Calculated properties

LiScNiSi [F-43m] / MACE-MPA-0 (machine-learned potential) (remark: without LO-TO splitting) / highest zone-center phonon frequency 460 cm⁻¹
Cd4S3Te [C2/m] / PET-OMat-S (machine-learned potential) (remark: without LO-TO splitting) / highest zone-center phonon frequency 225 cm⁻¹
orthorhombic PbNa2GeO4 [I222] / MACE-MPA-0 (machine-learned potential) (remark: without LO-TO splitting) / highest zone-center phonon frequency 659 cm⁻¹
PbLaFeSnO6 [Pc] / PET-OMat-S (machine-learned potential) (remark: not the ground state; without LO-TO splitting) / highest zone-center phonon frequency 634 cm⁻¹
triclinic C6Al2Cl10N2S4 [P-1], 0.5 GPa / r2SCAN+D3(BJ) (remark: without LO-TO splitting) / highest zone-center phonon frequency 1541 cm⁻¹
tetragonal K2UO4 (potassium uranium oxide) [I4/mmm], +1% (100) biaxial strain / PBEsol (remark: without LO-TO splitting) / highest zone-center phonon frequency 679 cm⁻¹
tetragonal CsNa2AsSe4 [I-42m] / PET-MAD-S 1.6+D3(BJ) (machine-learned potential) (remark: without LO-TO splitting) / highest zone-center phonon frequency 285 cm⁻¹
Cu6SnGe [P4/mmm] / HISS (remark: without LO-TO splitting) / highest zone-center phonon frequency 206 cm⁻¹
Pd2InSn [P4/mmm] / r2SCAN (remark: without LO-TO splitting) / highest zone-center phonon frequency 171 cm⁻¹
tetragonal CO2 [P42/mnm], 4 GPa / r2SCAN+rVV10 (remark: without LO-TO splitting) / highest zone-center phonon frequency 2374 cm⁻¹ [expt.: CO2 (alpha-CO2 (cubic), Pa-3): highest zone-centre phonon 2344 cm⁻¹ (film, 65 K, infrared transmission spectroscopy)]
CoIrNi4Zn2C2 [I4/mmm] / PBEsol (remark: without LO-TO splitting) / highest zone-center phonon frequency 874 cm⁻¹
tetragonal intermetallic MgPd4Au4 [I4/mmm] / EAM (force field) (remark: without LO-TO splitting) / highest zone-center phonon frequency 306 cm⁻¹
trigonal LaYCu2Si2 (lanthanum yttrium copper silicide) [P-3m1] / SevenNet-0 (machine-learned potential) (remark: without LO-TO splitting) / highest zone-center phonon frequency 274 cm⁻¹
dolomite (CaMgC2O6), -0.8% uniaxial strain parallel to [11-20] / PBEsol (remark: without LO-TO splitting) / highest zone-center phonon frequency 1441 cm⁻¹ [expt.: unstrained CaMgC2O6 (R-3): highest zone-centre phonon 1441 cm⁻¹ (295 K, Raman)]
orthorhombic HgZn3S2Se2 [Pmm2] / PET-MAD-S 1.6 (machine-learned potential) (remark: without LO-TO splitting) / highest zone-center phonon frequency 297 cm⁻¹
Cu2AuGaSe4 [I-42m] / PET-MAD-S 1.6 (machine-learned potential) (remark: without LO-TO splitting) / highest zone-center phonon frequency 240 cm⁻¹
rhombohedral Cu2TeI6 [R-3] / rVV10 (remark: without LO-TO splitting) / highest zone-center phonon frequency 177 cm⁻¹
cyclohexasulfur (S), 0.5 GPa / HSE06+D3 (remark: without LO-TO splitting) / highest zone-center phonon frequency 498 cm⁻¹ [expt.: S (R-3) at ambient pressure: highest zone-centre phonon 471 cm⁻¹ (183 K, Raman)]
CdZn6Te7 [R3m] / MACE-MPA-0 (machine-learned potential) (remark: without LO-TO splitting) / highest zone-center phonon frequency 180 cm⁻¹
tetragonal Cs2SeCl2Br4 [I4/mmm] / MACE-MPA-0+D3(BJ) (machine-learned potential) (remark: without LO-TO splitting) / highest zone-center phonon frequency 239 cm⁻¹
monoclinic AgSeO2F [P21/m] / SevenNet-0 (machine-learned potential) (remark: without LO-TO splitting) / highest zone-center phonon frequency 785 cm⁻¹
Pb2NbSnO6 [P4/mmm] / SevenNet-l3i5 (machine-learned potential) (remark: without LO-TO splitting) / highest zone-center phonon frequency 599 cm⁻¹
C20H16Cl4Cu4N4 [P-1] / rVV10 (remark: without LO-TO splitting) / highest zone-center phonon frequency 3125 cm⁻¹
rhombohedral Co2Se3 (cobalt selenide) [R-3] / PET-OMat-S (machine-learned potential) (remark: without LO-TO splitting) / highest zone-center phonon frequency 253 cm⁻¹